Simulation summary

| crystal | space group | system | theory | remark | result | expt. |
|---|---|---|---|---|---|---|
| Na₂SrNiF₆ | Pc | - | DFT (r2SCAN) | - | calculated direct gap Eg^dir 3.61 eV | - |
| Cs₂SrHgBr₆ | Fm3̄m | - | hybrid DFT (HSE06) | - | calculated direct gap Eg^dir 3.36 eV | - |
| LuYCl₆ | Cc | - | hybrid DFT (HSE06) | - | calculated direct gap Eg^dir 6.26 eV | - |
| SrMg₂P₂ | I4/mmm | - | hybrid DFT (HSE06) | - | calculated direct gap Eg^dir 1.97 eV; mass density 2.92 g/cc; E_compound − E_competing phases 140 meV/atom | - |
| Tm₅Re₂O₁₂ | C2/m | - | DFT-PBE | 4f levels left out | calculated direct gap Eg^dir 0.30 eV | - |
| CaLuCuTe₃ | R3m | - | hybrid DFT (HSE06) | - | calculated direct gap Eg^dir 2.31 eV | - |
| niobium oxynitride | P4/nmm | - | r²SCAN+rVV10 | - | calculated direct gap Eg^dir 0.92 eV | NbON (P21/c): optical gap 2.1 eV (at an unstated temperature, on a film) |
| CuAl₃Te₅ | C222₁ | - | hybrid DFT (HSE06) | - | calculated direct gap Eg^dir 1.63 eV | - |
| BaSr₂TiS₅ | I4/mcm | - | hybrid DFT (HSE06) | - | calculated direct gap Eg^dir 2.07 eV | - |
| NaBr₂ | C2/m | - | hybrid DFT (HSE06) | - | calculated direct gap Eg^dir 2.99 eV | - |
| K₅AuO₂I₂ | I4/mmm | - | hybrid DFT (HSE06) | - | calculated direct gap Eg^dir 3.02 eV | - |
| alpha-YSF | P4/nmm | - | hybrid DFT (HSE06) | - | calculated direct gap Eg^dir 2.28 eV | - |
| Ac2Mg3P4 | P3m1 | - | r²SCANh | - | calculated direct gap Eg^dir 1.54 eV; mass density 4.61 g/cc; E_compound − E_competing phases 33 meV/atom | - |
| K₂Li₄O₃ | P4/nmm | - | DFT (r2SCAN) | - | calculated direct gap Eg^dir 3.63 eV | - |
| Al₃B₂P₅O₂₀ | P1 | - | hybrid DFT (HSE06) | - | calculated direct gap Eg^dir 8.20 eV | - |
| BeGeAs₂ | I4̄2d | - | hybrid DFT (HSE06) | - | calculated direct gap Eg^dir 1.69 eV; mass density 4.87 g/cc | - |
| Ac2MgSe4 | Pnma | - | hybrid DFT (HSE06) | - | calculated direct gap Eg^dir 3.52 eV; mass density 5.44 g/cc; E_compound − E_competing phases 50 meV/atom | - |
| AgVCl₆ | Fddd | - | hybrid DFT (HSE06) | - | calculated direct gap Eg^dir 1.62 eV | - |
| Na2O | P-62m | - | hybrid DFT (HSE06) | - | calculated direct gap Eg^dir 3.30 eV | - |
| Lu2CuSe3Cl | P3m1 | - | hybrid DFT (HSE06) | - | calculated direct gap Eg^dir 2.38 eV | - |
| TiSnO3 | R-3 | - | hybrid DFT (HSE06) | - | calculated direct gap Eg^dir 2.69 eV | - |
| Ca2CN | P-1 | - | DFT (r2SCAN) | - | calculated direct gap Eg^dir 1.71 eV | - |
| copper(I) chloride | P4₂/ncm | non-spin-polarized | r²SCAN+rVV10 | - | calculated direct gap Eg^dir 2.54 eV | CuCl (F-43m): band gap 3.4 eV |
| RbNaV2O6 | C2/c | - | hybrid DFT (HSE06) | - | calculated direct gap Eg^dir 4.87 eV | - |
| PbBiO₂I₂ | P4/mmm | - | hybrid DFT (HSE06) | - | calculated direct gap Eg^dir 1.28 eV | - |
| disilicon dinitride oxide | Cmc2₁ | - | r²SCAN+rVV10 | - | calculated direct gap Eg^dir 5.61 eV | - |
| CsCrF₃ | P4/mmm | - | r²SCAN+U | - | calculated direct gap Eg^dir 1.63 eV | - |
| RbLuO₂ | R3̄m | - | hybrid DFT (HSE06) | - | calculated direct gap Eg^dir 5.16 eV | - |
| Hg₂NiWO₆ | P312 | - | r²SCAN+U | - | calculated direct gap Eg^dir 0.24 eV | - |
| Mn₂FeCrO₆ | Ibca | - | r²SCAN+U | - | calculated direct gap Eg^dir 1.00 eV | - |
| MgHgBr4 | R-3m | - | HSE06+D3 | - | calculated direct gap Eg^dir 3.32 eV; mass density 5.55 g/cc; E_compound − E_competing phases 24 meV/atom | - |
| CaHf(BO3)2 | P63/m | - | hybrid DFT (HSE06) | - | calculated direct gap Eg^dir 6.89 eV | - |